Calculated properties

Mg₂SSe (space group R3m), Hᵢ⁰ center, vs. pure elements, 32 atoms/cell; SCAN (remark: doubtful: it includes the strain energy of another functional's geometry); E_f 2.09 eV
SSeW, V_{W}⁰ center in a sheet, 36-atom supercell; HSE06@PBE (remark: doubtful); VBM depth below vacuum 5.35 eV
RuNi intermetallic (space group R3̄m); PBE; D(E) averaged from about 0.2 eV below to about 0.2 eV above E_F 1.424 states/eV per atom; average v_F 3.484 10⁵ m/s
Zr₃Ta₂C₅ (zirconium tantalum carbide) (space group C2/m), Na_{Zr} center (site 2 of 2), substitution level 1/9; PBE (remark: doubtful); substitution energy E_sub 4.63 eV
SeTe₅ (space group C2); PET-OMAD-S+D3(BJ) (machine-learned potential) (remark: doubtful); ΔH_mix from the P3121 end members Te and Se -4.693 meV atom⁻¹
Mo₃TlTe₃ (molybdenum thallium telluride) (space group P6₃/m), Cᵢ⁰ center, 28-atom supercell; LDA (remark: doubtful); net magnetic moment of the simulation cell (spin only) 0.001 μB
TaNbP₂ (tantalum niobium phosphide) (space group P6̄m2), vanadium-for-Ta substitution, substitution level 1/9; PBE; D(E) averaged from about 0.4 eV below to about 0.4 eV above E_F 0.264 states/eV per atom
MgAgAs-type LuNiSb; r²SCAN+rVV10; m_e* 0.69 mₑ
InGaTe₂ (indium gallium telluride) (space group R3̄m), Hg_{Ga} center, substitution level 1/7; PBEsol; D(E) averaged from about 0.4 eV below to about 0.4 eV above E_F 0.386 states/eV per atom
Ge₃N₈Si₃ (space group P31c), Hᵢ⁰ center, 28-atom supercell; r2SCAN (remark: doubtful); net magnetic moment of the simulation cell (spin only) 0.278 μB; largest on-site spin moment 0.019 μB
TiO2 (space group I4/m), Hf substituting for Ti, 1 in 12; r2SCAN; substitution energy E_sub -0.90 eV
Ni₂TlS₂ (nickel thallium sulfide) (space group I4/mmm), (101) facet, d_slab = 3.6 Å; r2SCAN; D(E) averaged from about 0.2 eV below to about 0.2 eV above E_F 0.609 states/eV per atom
Al₂GeO₇Si (space group Cm), (010) facet, d_slab = 3.9 Å; LDA (remark: doubtful: it includes the strain energy of another functional's geometry); specific surface energy 2.40 J m⁻²
Ga3AlN4 (space group P3m1), C substituting for N (site 3 of 4), 1 in 16; PBE; lattice parameter a 3.202 angstrom; lattice constant c 10.45 angstrom; average distance from the impurity site to the 4 nearest atoms 1.976 angstrom; per-atom volume change ΔV/V_0 0.911 %
Ni₃Sn₃Bi intermetallic (space group Cm), Cu_{Ni} center (next to 1 Bi, 3 Ni and 6 Sn), Cu doping level: 16.7%; PBEsol; D(E) averaged from about 0.4 eV below to about 0.4 eV above E_F 0.428 states/eV per atom
BN (space group Fmm2); LDA; mean atomic volume 8.7 Å3/atom; vs experiment: BN (F-43m): volume 5.91 Å³/atom (diffraction)